When La4SeS3Cl4 (Pm, No. 6) is calculated with r2SCAN, the average ε∞ is 5.834 and the static refractive index n(0) averaged over directions is 2.415.

When SrPb4Se4S (Immm) is calculated with PBEsol (remark: doubtful), the average ε∞ is 15.66 and the static refractive index n(0) averaged over directions is 3.957.

We ran PBEsol on Ga2CaSiP3N (Cm, No. 8) (remark: doubtful) and found that its average ε∞ is 11.60 and its static refractive index n(0) averaged over directions is 3.406.

We ran PBEsol on CdLi2SiSe2STe (Cm, No. 8) and found that its average ε∞ is 6.195 and its static refractive index n(0) averaged over directions is 2.489.

When Rb2P2SO5 (Imm2, No. 44) is calculated with LDA, the average ε∞ is 2.442 and the static refractive index n(0) averaged over directions is 1.563.

When the magnesium cadmium zinc telluride MgCdZnTe3 (R3m, No. 160) is calculated with PBEsol (remark: doubtful), the average ε∞ is 7.686 and the static refractive index n(0) averaged over directions is 2.772.

When AlCa2AsO6 (Fm-3m, No. 225) is calculated with AM05, the average ε∞ is 3.922, the static refractive index n(0) averaged over directions is 1.980 and the Δn (ne − no) is 0.000.

When the cesium copper vanadium sulfide CsCu2VS4 (Ama2, No. 40) is calculated with PBEsol, the average ε∞ is 5.926 and the static refractive index n(0) averaged over directions is 2.434.

We ran r2SCAN on Li4Br2IClF4 (Amm2) (remark: doubtful) and found that its average ε∞ is 2.747 and its static refractive index n(0) averaged over directions is 1.657.

We ran PBEsol on the magnesium cadmium zinc selenide MgCd2Zn2Se5 (Imm2, No. 44) (remark: doubtful) and found that its average ε∞ is 6.966, its orientation-averaged phonon thermal conductivity at 300 K is 5.341 W m-1 K-1, its directionally averaged lattice thermal conductivity at 300 K without isotope scattering is 5.464 W m-1 K-1 and its static refractive index n(0) averaged over directions is 2.639.

When the cesium gold selenide CsAuSe3 (C2/c, No. 15) is calculated with PBEsol (remark: doubtful), the average ε∞ is 8.637 and the static refractive index n(0) averaged over directions is 2.939.

When the silver zinc chloride Ag2ZnCl4 (I-4, No. 82) is calculated with r2SCAN, the average ε∞ is 3.230, the static refractive index n(0) averaged over directions is 1.797 and the Δn (ne − no) is -0.034.

We ran PBEsol on Mg2Ba2Te3Se (Pm, No. 6) and found that its average ε∞ is 7.585 and its static refractive index n(0) averaged over directions is 2.754.

When the strontium aluminum arsenide Sr3Al2As4 (C2/c, No. 15) (+0.75% biaxial strain in the (100) plane) is calculated with r2SCAN+D3(BJ), the average ε∞ is 7.975 and the static refractive index n(0) averaged over directions is 2.824.

When Zr4Rh4BiSb3 (P-43m) is calculated with r2SCAN (remark: doubtful), the average ε∞ is 15.59 and the static refractive index n(0) averaged over directions is 3.949.

When the potassium calcium bismuth arsenide K2Ca2BiAs (P4mm, No. 99) is calculated with PBEsol (remark: doubtful), the average ε∞ is 6.662 and the static refractive index n(0) averaged over directions is 2.581.

We ran r2SCAN on MgZn3S3Se (Cm) and found that its average ε∞ is 5.177 and its static refractive index n(0) averaged over directions is 2.275.

When GeO2 (germanium(IV) oxide) (Pa-3, No. 205) is calculated with r2SCAN, the average ε∞ is 4.867, the static refractive index n(0) averaged over directions is 2.206 and the Δn (ne − no) is 0.000. When GeO2 (P42/mnm) is measured, the electronic permittivity is 4.4 (along c). When GeO2 (amorphous) is measured, the refractive index is 1.6 (glass). When GeO2 (hexagonal, P3121) is measured, the size of the birefringence is 0.04.

We ran r2SCAN on Mg4GeSe4S (Cm, No. 8) and found that its average ε∞ is 9.452 and its static refractive index n(0) averaged over directions is 3.074.

When BiPS2I2 (Pm) is calculated with N12 (remark: doubtful), the average ε∞ is 9.944 and the static refractive index n(0) averaged over directions is 3.153.

When BiHgNaBr3Cl3 (P1, No. 1) is calculated with r2SCAN+D4, the average ε∞ is 3.365 and the static refractive index n(0) averaged over directions is 1.835.

When Zn3MgSi2S8 (R-3m, No. 166) is calculated with PBEsol (remark: doubtful), the average ε∞ is 8.045 and the static refractive index n(0) averaged over directions is 2.836.

When GaAlB2P4 (Amm2) is calculated with PBEsol (remark: doubtful), the average ε∞ is 10.69 and the static refractive index n(0) averaged over directions is 3.269.

When the potassium silver bromide KAgBr2 (P4/nmm, No. 129) is calculated with r2SCAN+D3(BJ)-ATM, the average ε∞ is 3.221, the static refractive index n(0) averaged over directions is 1.795 and the Δn (ne − no) is -0.056.

When the copper silver aluminum bromide CuAgAl2Br8 (C2, No. 5) is calculated with PBEsol (remark: doubtful: it relaxed to a cell whose proportions differ from the given one's by over 8%), the average ε∞ is 3.502 and the static refractive index n(0) averaged over directions is 1.871.

When CsRb3AuBr3 (Amm2) is calculated with r2SCAN, the average ε∞ is 2.681 and the static refractive index n(0) averaged over directions is 1.637.

When KTe (Pbam) (on the lattice of RbTe) is calculated with r2SCAN (remark: doubtful), the average ε∞ is 5.322 and the static refractive index n(0) averaged over directions is 2.307.

We ran AK13 on the niobium ruthenium arsenide NbRuAs (F-43m, No. 216) and found that its average ε∞ is 21.20, its static refractive index n(0) averaged over directions is 4.604 and its Δn (ne − no) is 0.000.

When Pb2CdS2Se (Cm) (+2% biaxial strain in the (001) plane) is calculated with PBEsol (remark: doubtful), the average ε∞ is 13.87 and the static refractive index n(0) averaged over directions is 3.724.

We ran EV93 on Cs2SiAs2 (Ibam, No. 72) and found that its average ε∞ is 5.578 and its static refractive index n(0) averaged over directions is 2.362.

When Au4K2Rb2Se3S (Imm2, No. 44) is calculated with r2SCAN, the average ε∞ is 4.420 and the static refractive index n(0) averaged over directions is 2.103.

We ran r2SCAN+D3(BJ)-ATM on the magnesium cadmium tungsten oxide MgCd2WO6 (R3, No. 146) (at 10 GPa) and found that its average ε∞ is 4.951, its static refractive index n(0) averaged over directions is 2.225 and its Δn (ne − no) is -0.038.